Calculated properties

Hf2GaAl intermetallic in Fm-3m, #225 was studied in MS-B86bl, where its volume equals 18.6 Å³ per atom. GeS2 (germanium disulphide) in P42/nmc, #137 was studied in r2SCAN+D3(BJ), where its density equals 3.423 g/cm³, its mean distance to the nearest neighbour equals 2.233 Å, its lattice constant a equals 3.472 Å, its lattice constant c equals 11.00 Å and its shortest distance from Ge to another atom equals 2.233 Å. Experimentally, it has a = 3.469, c = 10.975 Å (powder, Rietveld refinement). Experimentally, GeS2 (phase not stated) has a density of 2.94 g/cm³ (287 K).